{"compound": "SrPbHf2Se6", "space_group": "Amm2, orthorhombic", "method": "HSE06@PBE", "theoretical minimum direct band gap [eV]": 1.291}
{"compound": "CdHgBr2I2", "space_group": "Pmm2", "method": "HSE06@PBE", "theoretical minimum direct band gap [eV]": 2.361}
{"compound": "Cd3SeTe2", "space_group": "P3m1, trigonal", "system": "ordered, space group P3m1, 33% unlike pairs", "method": "DFT (PBEsol)", "theoretical minimum direct band gap [eV]": 0.243}
{"compound": "In3AlP2As2", "space_group": "Pmm2", "system": "-1.5% biaxial strain in the (001) plane", "method": "GLLB-SC", "theoretical minimum direct band gap [eV]": 1.070}
{"compound": "Zn2NBr", "space_group": "P3m1, trigonal", "system": "keeping the Zn2NI lattice", "method": "vdW-DF-cx", "theoretical minimum direct band gap [eV]": 0.258, "experiment": "unstrained Zn2NBr (Pna21): band gap = 3.28 eV"}
{"compound": "In2Ga3Al3N8", "space_group": "Pm, monoclinic", "method": "DFT-LDA", "theoretical minimum direct band gap [eV]": 1.134}
{"compound": "SrTiO3", "space_group": "Amm2", "method": "r2SCAN meta-GGA", "theoretical minimum direct band gap [eV]": 2.902, "experiment": "SrTiO3 (cubic perovskite, Pm-3m): smallest direct gap = 3.77 eV (single crystal, 300 K, spectroscopic ellipsometry)"}
{"compound": "Hf3N4 (hafnium(IV) nitride)", "space_group": "I-43d, cubic", "method": "DFT (PBEsol)", "theoretical minimum direct band gap [eV]": 1.849, "experiment": "Hf3N4 (cubic (c-Hf3N4), I-43d): band gap = 1.8 eV"}
{"compound": "ordered Cd0.5Zn0.5Se", "space_group": "R3m, rhombohedral", "system": "+3% biaxial strain parallel to (0001)", "method": "HSE06@PBE", "theoretical minimum direct band gap [eV]": 1.480, "experiment": "unstrained Cd0.5Zn0.5Se (alloy, F-43m): band gap = 2.1 eV (experimental value quoted from Adachi's 2009 compilation)"}
{"compound": "BaCaHf2O6", "space_group": "Pmm2", "method": "HSE06@PBE", "theoretical minimum direct band gap [eV]": 5.731}
{"compound": "Ba2ZrTiO6", "space_group": "P4/mmm, tetragonal", "system": "-1.5% [110] uniaxial strain", "method": "PBE0", "theoretical minimum direct band gap [eV]": 4.135}
{"compound": "Li2TiMoO6", "space_group": "R-3", "method": "PBE+U", "theoretical minimum direct band gap [eV]": 2.027}
{"compound": "MgCdIn4O8", "space_group": "F-43m", "system": "on the lattice of MgCdGa4O8", "method": "PBEsol+D3(BJ)", "theoretical minimum direct band gap [eV]": 2.164}
{"compound": "ordered Sc0.5In0.5N", "space_group": "R-3m, rhombohedral", "system": "-1.5% [0001] uniaxial strain", "method": "HSE03", "theoretical minimum direct band gap [eV]": 3.607}
{"compound": "ordered Sn0.5Ge0.5Te", "space_group": "R-3m, rhombohedral", "method": "MS2", "remark": "doubtful: the gap is so narrow that the bands may be crossed or inverted", "theoretical minimum direct band gap [eV]": 0.119}
{"compound": "wurtzite magnesia", "system": "strained +3.6% in shear between [1-100] and [0001]", "method": "GW (G₀W₀@PBE)", "theoretical minimum direct band gap [eV]": 5.476, "experiment": "unstrained MgO (magnesia, Fm-3m): band gap = 7.8 eV"}
{"compound": "ordered MoS1.25Se0.75", "space_group": "P3m1, trigonal", "method": "HSE06@PBE", "theoretical minimum direct band gap [eV]": 1.288}
{"compound": "MgSiAs2O8", "space_group": "Amm2, orthorhombic", "system": "-1% [010] uniaxial strain", "method": "r2SCAN meta-GGA", "theoretical minimum direct band gap [eV]": 3.065}
{"compound": "Cs2Au2I3Cl3", "space_group": "Fmm2", "system": "+1.2% uniaxial strain along [001]", "method": "HSE06@PBE", "theoretical minimum direct band gap [eV]": 1.031}
{"compound": "AlB3As4", "space_group": "Imm2, orthorhombic", "method": "r2SCAN+rVV10", "theoretical minimum direct band gap [eV]": 0.773}
{"compound": "Sr2HfSnO6", "space_group": "C2/m", "method": "HSE06@PBE", "theoretical minimum direct band gap [eV]": 5.629}
{"compound": "PbSi4C5", "space_group": "I-4, tetragonal", "method": "HSE06@PBE", "theoretical minimum direct band gap [eV]": 3.327}
{"compound": "InAl2BP4", "space_group": "P3m1, trigonal", "system": "+0.75% [0001] uniaxial strain", "method": "HSE06@PBE", "theoretical minimum direct band gap [eV]": 0.953}
{"compound": "gamma-germanium(IV) nitride", "method": "DFT-LDA", "theoretical minimum direct band gap [eV]": 2.191}
{"compound": "NaTlO", "space_group": "P63mc, hexagonal", "system": "+1% biaxial strain parallel to (0001)", "method": "PBE0@PBE", "theoretical minimum direct band gap [eV]": 3.363}
{"compound": "Hf2ZrGeO8", "space_group": "Pmm2, orthorhombic", "method": "DFT (PBE)", "theoretical minimum direct band gap [eV]": 1.167}
{"compound": "HfSiO4 (hafnium orthosilicate)", "space_group": "I41md, tetragonal", "system": "under an applied pressure of 15 GPa", "method": "HSE06@PBE", "theoretical minimum direct band gap [eV]": 5.407}
{"compound": "rhombohedral BiAlO3", "space_group": "R3c, rhombohedral", "method": "HSE06@PBE", "theoretical minimum direct band gap [eV]": 4.354}
{"compound": "CaCdAsI", "space_group": "Pmm2, orthorhombic", "system": "+3% [001] uniaxial strain", "method": "HSE06@PBE", "theoretical minimum direct band gap [eV]": 2.004}
{"compound": "Ga6AlP2As5", "space_group": "Cm", "method": "HSE06@PBE", "remark": "doubtful: the k-mesh, or the interpolation on it, may be too coarse", "theoretical minimum direct band gap [eV]": 1.479}
{"compound": "CO2 (carbon dioxide)", "space_group": "P42/mnm, tetragonal", "method": "HSE06@PBE", "theoretical minimum direct band gap [eV]": 2.509}
{"compound": "GaAl2As3", "space_group": "P3m1, trigonal", "method": "GW (G₀W₀@PBE)", "theoretical minimum direct band gap [eV]": 1.963}